Simulation summary

| crystal | symmetry | system | experiment | functional | remark | result |
|---|---|---|---|---|---|---|
| cubic dimagnesium silicide | - | - | bulk modulus = 55 GPa | PBEsol | - | bulk modulus B 57 GPa |
| orthorhombic ZnInAlO4 | Imma | [010] axis strained uniaxially by -1.5% | - | r²SCAN | doubtful | harmonic average of the effective mass of holes over crystal directions 1.383 m0 |
| Mg2Hg2Se3Te | Pm | - | - | PBE | - | effective mass of electrons 0.07 m0 |
| orthorhombic Cu3AsS4 | - | (001) biaxial strain, ε = -0.8% | - | PET-MAD-S 1.6 (machine-learned potential) | - | E(ε) − E(0) 1.147 meV atom⁻¹; ⟨σ∥⟩ (tension positive) -1.316 GPa |
| cubic MgO (magnesium monoxide) | Fm-3m | - | volume = 9.34 Å³/atom (300 K, diffraction) | AM05 | - | volume per atom 9.6 Å³/atom |
| trigonal HfZrCl6 | P312 | - | - | r²SCAN+rVV10 | doubtful: it includes the strain energy of another functional's geometry | enthalpy of formation -2.00 eV per atom |
| Sc5InN6 | P2/m | +2% uniaxial strain along [010] | - | r²SCAN | without LO-TO splitting | maximum zone-center phonon frequency (no LO-TO splitting) 644 cm^-1 |
| monoclinic Ni4SiGe3 | Pm | [010] axis strained uniaxially by +2% | - | r²SCAN | doubtful | E(ε) − E(0) 1.153 meV atom⁻¹ |
| orthorhombic W2MoO9 | Cmmm | - | - | vdW-DF2 | doubtful: it includes the strain energy of another functional's geometry | enthalpy of formation -2.30 eV per atom |
| monoclinic TiTaAl2 | C2/m | uniaxially strained by +1.5% along [010], zero transverse strain | - | r²SCAN | - | density of electronic states g(E) within roughly 0.4 eV on either side of the Fermi level 0.575 states/eV per atom |
| CrVAs2 | P-3m1 | - | - | PET-OMat-S (machine-learned potential) | - | volume per atom 15.8 Å³/atom |
| monoclinic CoAgCu2 | C2/m | (001) biaxial strain, ε = +3% | - | PBE | - | longest Co bond length in the first coordination shell 2.733 Å; strain component in the direction normal to (001) -3.806 % |